Computed values

When gray As (R-3m) (-2% uniaxial strain along [1-100]) is calculated with DFT (LDA), the volume is 20 Å3/atom. When unstrained As (R-3m) is measured, the volume is 21.53 Å³/atom (diffraction).
We ran rVV10 on C4H20Cl6Ir2O6 (P-1) (-0.8% biaxial strain in the (001) plane) (remark: doubtful) and found that its electron effective mass is 3.52 m_e.
When Cu$_4$PdSn (C2) is calculated with DFT-HSE06, the bulk modulus K is 125 GPa.
When PtAg3 (Pm-3m) is calculated with AM05, the density of states within about 0.2 eV of the Fermi energy is 0.288 states/eV per atom and the average Fermi velocity is 8.421 10⁵ m/s.
We ran DFT-PBEsol on Au3Cu (Pm-3m) and found that its volume is 16 Å3/atom. In the lab, it shows a volume of 15.58 Å³/atom (diffraction).
We ran SCAN+rVV10 on La2Zr2O7 (Fd-3m) (-1.2% biaxial strain in the (111) plane) and found that its calculated energy gap is 4.5 eV.
We ran PBEsol+DMFT on Ca3NiTiO6 (R-3c) (on the lattice of Ca3NiMnO6) and found that its largest screened d-shell local moment in the paramagnetic phase is 1.878 μ_B and its instantaneous d-shell moment (maximum over sites) is 1.919 μ_B.
When LaTaN2O (Fmmm) (+3% uniaxial strain along [100]) is calculated with HSE03, the calculated minimum vertical band gap is 1.407 eV. In the lab, unstrained LaTaN2O (alloy, Imma) shows a band gap of 2.0 eV (optical measurement).
When Ir3Sn7 (Im-3m) is calculated with SevenNet-l3i5 (machine-learned potential), the volume is 22 Å3/atom. When it is measured, the volume is 20.45 Å³/atom (diffraction).
When GaAl$_4$P$_2$As$_3$ (R3m) is calculated with SevenNet-l3i5 (machine-learned potential), the E$_f$ is -0.5 eV/atom.
We ran DFT-r2SCAN on Ag$_3$AsS$_4$ (Pmn2$_1$) (+4.5% shear strain between [100] and [010]) (remark: doubtful: the cell may not be fully relaxed) and found that its electron effective mass is 0.17 m_e.
When MoCo$_7$ (P$\bar{6}$m2) is calculated with DFT-PBEsol, the E$_f$ is 0.0 eV/atom.
We ran DFT-r2SCAN on YFe$_3$ (R$\bar{3}$m) and found that its calculated energy gap is 0.0 eV.
We ran EAM (force field) on Co$_8$Ni (I4/mmm) (remark: without LO-TO splitting) and found that its top zone-centre optical mode is 270 1/cm.
We ran DFT-r2SCAN on RhNiCu$_3$Al$_5$ (P4mm) (-2% biaxial strain in the (100) plane) and found that its volume is 13 Å3/atom.
We ran DFT-PBEsol on chalcopyrite MgSiP$_2$ (I$\bar{4}$2d) (-0.5% uniaxial strain along [100]) and found that its harmonic mean of the directional hole effective masses is 0.341 m_e, its 50th-percentile optical transition energy is 4.390 eV, its energy relative to the unstrained structure is 0.116 meV atom⁻¹ and its stress along the uniaxial loading direction (positive for tension) is -0.343 GPa.
When In$_5$N$_2$Sb$_3$ (Imm2) is calculated with MS1, the calculated energy gap is 0.0 eV.
We ran DFT-HSE06 on high-pressure clinoenstatite (MgSiO$_3$) (C2/c) and found that its calculated energy gap is 6.6 eV. In the lab, MgSiO3 (enstatite, Pbca) shows a band gap of 8.8 eV (300 K, normal-incidence specular reflectance).
We ran DFT (LDA) on V$_2$W$_5$ (C2/m) (remark: doubtful: it includes the strain energy of another functional's geometry) and found that its E$_f$ is -0.1 eV/atom.
We ran DFT-PBEsol on Sr$_3$Fe$_2$O$_4$Br$_2$ (I4/mmm) and found that its bulk modulus K is 37 GPa.
We ran DFT-HSE06 on Ca$_2$MnS$_3$ (P$\bar{3}$m1) (on the lattice of Ca2MgS3) and found that its harmonic mean of the directional hole effective masses is 0.519 m_e and its largest local spin magnetic moment μ$_{spin}$ is 4.524 μ_B.
When CsGaTe$_2$ (Ama2) is calculated with MN12-SX, the calculated minimum vertical band gap is 2.020 eV.
We ran HSE06+D3 on Bi$_3$SbSe$_2$Te$_4$ (Pm) (+2% biaxial strain in the (010) plane) and found that its calculated energy gap is 0.7 eV.
We ran DFT-PBEsol on Mn$_4$CoIr$_3$ (I4/mmm) (remark: doubtful) and found that its MCA energy (positive for easy-axis anisotropy) is 0.007 meV atom⁻¹ and its MAE density (easy axis if positive) is 0.081 MJ/m³.